RuCoNi2Si8 in R-3m, at 9 GPa | DFT (PBEsol) | density of states within about 0.4 eV of the Fermi level: 0.248 states/eV per atom
ordered Mg$_2$Cd$_{0.5}$Hg$_{0.5}$CuSe$_4$ in Pm | DFT (PBEsol) | density of states within about 0.4 eV of the Fermi level: 0.442 states/eV per atom
mawsonite (SnFe$_2$Cu$_6$S$_8$), under biaxial strain of -1.5% in the (001) plane | r2SCAN meta-GGA (remark: not the ground state) | density of states within about 0.4 eV of the Fermi level: 0.420 states/eV per atom | spin polarisation near the Fermi level: 20.46 % | largest spin moment on one atom: 3.270 μB | energy relative to the unstrained cell: 2.850 meV/atom | mean in-plane stress, positive in tension: -1.571 GPa
Cr$_3$Ta$_4$C$_7$ in R3, 120-degree spin ordering | AM05 | density of states within about 0.4 eV of the Fermi level: 0.458 states/eV per atom | largest spin moment on one atom: 0.002 μB
dicalcium ruthenate in Cmce, at p = 8 GPa | r2SCAN meta-GGA | density of states within about 0.4 eV of the Fermi level: 0.209 states/eV per atom | spin polarisation near the Fermi level: -65.44 % | largest spin moment on one atom: 1.436 μB; vs experimental value: Ca2RuO4 (Pbca): ordered moment = 1.3 μB (for Ru, by neutron diffraction, on a powder)
GaNiSe$_2$ in Amm2 | r2SCAN meta-GGA | density of states within about 0.4 eV of the Fermi level: 0.552 states/eV per atom | energy relative to the I-42d order: 13.84 meV/atom
ordered Hf$_{0.5}$Ti$_{0.5}$As$_{0.5}$Sb$_{0.5}$ in P3m1, P3m1 chemical order, 38% hetero-pairs | optB88-vdW | density of states within about 0.4 eV of the Fermi level: 0.514 states/eV per atom
Cu$_{11}$Co in C2/m | HSE06 hybrid DFT | density of states within about 0.4 eV of the Fermi level: 0.234 states/eV per atom | spin polarisation near the Fermi level: -4.81 % | largest spin moment on one atom: 2.022 μB
RuAuNi4Si6 in Pmm2 | HISS+SOC | density of states within about 0.4 eV of the Fermi level: 0.195 states/eV per atom
Sn$_4$CuAuNi$_2$ in P312 | DFT (PBEsol) | density of states within about 0.4 eV of the Fermi level: 0.426 states/eV per atom | highest zone-centre vibration of the computed cell: 247.0 cm⁻¹ | energy relative to the P-3m1 order: 9.388 meV/atom
ZnMgSrSi$_2$ in P4/nmm | DFT (PBEsol) | density of states within about 0.4 eV of the Fermi level: 0.252 states/eV per atom | energy relative to the I-4m2 order: -15.50 meV/atom
Al$_2$Ni$_9$Si in P4/mmm, at p = 4.5 GPa | SCAN | density of states within about 0.4 eV of the Fermi level: 0.854 states/eV per atom
CuCo$_9$WTi in R3m | r2SCAN meta-GGA (remark: doubtful) | density of states within about 0.4 eV of the Fermi level: 0.802 states/eV per atom | spin polarisation near the Fermi level: -64.05 % | largest spin moment on one atom: 1.640 μB
Co$_2$O in Pnnm, constrained to the Co$_2$N lattice | r2SCAN+SOC | density of states within about 0.4 eV of the Fermi level: 0.741 states/eV per atom | largest spin moment on one atom: 1.969 μB | largest orbital moment on one atom, in size: 0.072 μB
In$_4$CrMgSe$_8$ in R3m | HSE06 hybrid DFT | density of states within about 0.4 eV of the Fermi level: 0.133 states/eV per atom | spin polarisation near the Fermi level: 45.77 % | largest spin moment on one atom: 3.498 μB
Ni$_3$NbSi$_2$ in C2/m | HISS | density of states within about 0.4 eV of the Fermi level: 0.382 states/eV per atom